Calculated properties

We ran PBEsol on Na2CsAsO4 (space group I-42m) and found that its cell volume per atom is 17 Å³ per atom.
We ran r2SCAN on Mo3Co5 (space group P4/mmm) (remark: not the ground state) and found that its cell volume per atom is 13 Å³ per atom.
We ran PET-MAD-S 1.6 (machine-learned potential) on Al2Ta (space group P6422) and found that its cell volume per atom is 16 Å³ per atom.
We ran r2SCAN on SnTlSbBr6 (space group P312) (-2.4% equibiaxial strain in (0001)) and found that its cell volume per atom is 38 Å³ per atom.
We ran EAM (force field) on NiPtCo6 (space group C2/m) (uniaxial strain ε = -1.2% along [100]) and found that its cell volume per atom is 11 Å³ per atom.
We ran PET-MAD-S 1.6 (machine-learned potential) on BaSbAs2 (space group C2/m) (under 1 GPa pressure) and found that its cell volume per atom is 29 Å³ per atom.
We ran r2SCAN+rVV10 on C22H12S4 (space group P-1) (under 1 GPa pressure) and found that its cell volume per atom is 10 Å³ per atom. In the lab, C22H12S4 (P-1) at ambient pressure shows a volume of 10.92 Å³/atom (93 K, diffraction).
We ran rigid-ion Morse (force field) on Ba3CaSn2O8 (space group P-3m1) and found that its cell volume per atom is 18 Å³ per atom.
When anticotunnite lithia (uniaxial strain ε = -1.5% along [001]) is calculated with rigid-ion Morse (force field), the cell volume per atom is 8 Å³ per atom. When unstrained Li2O (Fm-3m) is measured, the volume is 8.23 Å³/atom (diffraction).
We ran rigid-ion Morse (force field) on m-zirconium dioxide (uniaxial strain ε = -4.5% along [001]) and found that its cell volume per atom is 11 Å³ per atom. Measurements on unstrained ZrO2 (P21/c) find a volume of 11.88 Å³/atom (diffraction).
We ran LDA on Pb4SSe2Te (space group P4mm) and found that its cell volume per atom is 29 Å³ per atom.
When SnZn2GeO6 (space group R3) is calculated with PBEsol, the cell volume per atom is 10 Å³ per atom.
We ran r2SCAN on Sn2GeSiO8 (space group I-4) and found that its cell volume per atom is 10 Å³ per atom.
When C4F6 (space group R-3m) is calculated with HSE06+D3 (remark: doubtful: two programs disagree under rVV10), the cell volume per atom is 14 Å³ per atom.
We ran r2SCAN on BiCoCa2O6 (space group C2/m) and found that its cell volume per atom is 12 Å³ per atom.
When InScTe3 (space group Cmc21) is calculated with HSE06+D3, the cell volume per atom is 33 Å³ per atom.
When Ti3CoIr2Si3 (space group P3m1) is calculated with MACE-MPA-0 (machine-learned potential), the cell volume per atom is 16 Å³ per atom.
When Cd3STe2 (space group Imm2) (-1% equibiaxial strain in (001)) is calculated with Stillinger-Weber (force field), the cell volume per atom is 30 Å³ per atom.
When Mn3Fe2Pt (space group P3m1) is calculated with MACE-MPA-0 (machine-learned potential) (remark: not the ground state), the cell volume per atom is 12 Å³ per atom.
We ran rVV10 on CF3I (space group Cmce) (remark: doubtful: this method may have relaxed the cell to another structure than the given one) and found that its cell volume per atom is 20 Å³ per atom.
We ran HISS+SOC on LiNi4Hf (space group F-43m) and found that its cell volume per atom is 12 Å³ per atom.
We ran CHGNet 0.3.0 (machine-learned potential) on VPt7 (space group Fm-3m) and found that its cell volume per atom is 15 Å³ per atom.
We ran BEEF-vdW on CuTlSe (space group P63/mmc) and found that its cell volume per atom is 26 Å³ per atom.
When Pb3ZnTe4 (space group P-43m) is calculated with PBEsol, the cell volume per atom is 41 Å³ per atom.